tetragonal ThOs2Si2 in I4/mmm, no. 139, Ru_Os, 1 in 10 by DFT-PBEsol => ΔE_sub -0.46 eV
hexagonal MnTe in P63/mmc, no. 194, (11-20) surface, 6.2 Å film by DFT-PBEsol (remark: not the ground state) => DOS within ~0.4 eV of E_F 0.808 states/eV per atom, spin polarization ratio near the Fermi energy -25.47 %, maximum local spin moment 3.758 μ_B
hexagonal ordered W0.5Mo0.5S2 in P-6m2, no. 187, Bi_W, 1 in 4 by PET-MAD-S 1.6+D3(BJ) (machine-learned potential) => ΔE_sub 5.76 eV
MgGeO3 ilmenite by PET-MAD-S 1.6 (machine-learned potential) => V/N 9.7 Å³/atom [measured: volume 9.67 Å³/atom (diffraction)]